HSE06 hybrid DFT predicts that barite-type O<sub>4</sub>PbS has an average volume per atom of 13.8 Å^3/atom.
r2SCAN meta-GGA predicts that Pd2TiIn (Fm-3m) has an average volume per atom of 16.4 Å^3/atom.
BEEF-vdW gives AgAsSe<sub>2</sub> (R-3m) an average volume per atom of 22.7 Å^3/atom. In experiments on AgAsSe2 (R-3m), the volume is 22.54 Å³/atom (diffraction).
r2SCANh predicts that CaZn<sub>2</sub> (Imma) has an average volume per atom of 20.9 Å^3/atom.
vdW-DF2 gives hexagonal La<sub>2</sub>O<sub>2</sub>S an average volume per atom of 21.2 Å^3/atom. Experiment gives it a volume of 19.70 Å³/atom (diffraction).
PBE0 gives C54 Si<sub>2</sub>Ti (Fddd) an average volume per atom of 13.8 Å^3/atom. Experiment gives it a volume of 14.14 Å³/atom (diffraction).
DFT (PBEsol) predicts that O<sub>18</sub>Se<sub>5</sub>Sr<sub>2</sub>V<sub>3</sub> (Pnma) has an average volume per atom of 14.2 Å^3/atom. Experimentally, it has a volume of 14.57 Å³/atom (293 K, diffraction).
r2SCAN meta-GGA predicts that IrSe<sub>2</sub> (Pnma) has an average volume per atom of 19.8 Å^3/atom. Experimentally, it has a volume of 19.35 Å³/atom (diffraction).
revPBE gives MnP-type NiSi (Pnma) an average volume per atom of 12.4 Å^3/atom. In the lab, it shows a volume of 12.09 Å³/atom (diffraction).
DFT-LDA gives normal spinel Al<sub>2</sub>MgO<sub>4</sub> an average volume per atom of 9.2 Å^3/atom. Experimentally, it has a volume of 9.45 Å³/atom (diffraction).
HSE06 hybrid DFT predicts that NaCl-type STh has an average volume per atom of 23.0 Å^3/atom. Experiment gives it a volume of 22.80 Å³/atom (diffraction).
HSEsol predicts that NaBrO₃ (P2₁3) has an average volume per atom of 14.6 Å^3/atom. As measured, it has a volume of 15.09 Å³/atom (diffraction).
revTPSS predicts that akimotoite (MgSiO3) (R-3) has an average volume per atom of 8.9 Å^3/atom. When it is measured, the volume is 8.75 Å³/atom (diffraction).
optB88-vdW gives B1 CdO an average volume per atom of 13.3 Å^3/atom. In experiments on CdO (Fm-3m), the volume is 12.94 Å³/atom (diffraction).
BEEF-vdW gives BNi<sub>2</sub> (I4/mcm) an average volume per atom of 8.9 Å^3/atom. As measured, BNi2 (I4/mcm) has a volume of 8.82 Å³/atom (diffraction).
DFT-LDA predicts that AlCCr<sub>2</sub> MAX phase (P6<sub>3</sub>/mmc) has an average volume per atom of 10.5 Å^3/atom.
vdW-DF3-opt2 predicts that orthorhombic GeS (Pnma) has an average volume per atom of 20.7 Å^3/atom. Measurements on GeS (Pnma) find a volume of 20.48 Å³/atom (diffraction).
B3LYP gives cubic Laves phase Rh<sub>2</sub>Y an average volume per atom of 18.1 Å^3/atom. Measurements on it find a volume of 17.56 Å³/atom (diffraction).
r2SCAN meta-GGA predicts that BiEuO<sub>9</sub>W<sub>2</sub> (Pnma) has an average volume per atom of 14.1 Å^3/atom. Experiment gives BiEuO9W2 (Pnma) a volume of 13.99 Å³/atom (293 K, diffraction).
rVV10 predicts that Cs<sub>2</sub>Hg<sub>6</sub>S<sub>7</sub> (P4<sub>2</sub>nm) has an average volume per atom of 28.6 Å^3/atom. Measurements on Cs2Hg6S7 (P42nm) find a volume of 27.62 Å³/atom (215 K, diffraction).
r2SCAN+rVV10 gives O<sub>6</sub>RbScSe<sub>2</sub> (P6<sub>3</sub>mc) an average volume per atom of 16.2 Å^3/atom. Measurements on it find a volume of 16.57 Å³/atom (298 K, diffraction).
r2SCAN-L gives cubic BaF2 (Fm-3m) an average volume per atom of 19.7 Å^3/atom. As measured, it has a volume of 19.86 Å³/atom (diffraction).
HSEsol predicts that spinel Cr<sub>2</sub>O<sub>4</sub>Zn has an average volume per atom of 10.0 Å^3/atom. When it is measured, the volume is 10.32 Å³/atom (298 K, diffraction).
revPBE predicts that orthorhombic BaH<sub>2</sub> has an average volume per atom of 19.2 Å^3/atom. Experiment gives BaH2 (Pnma) a volume of 18.54 Å³/atom (diffraction).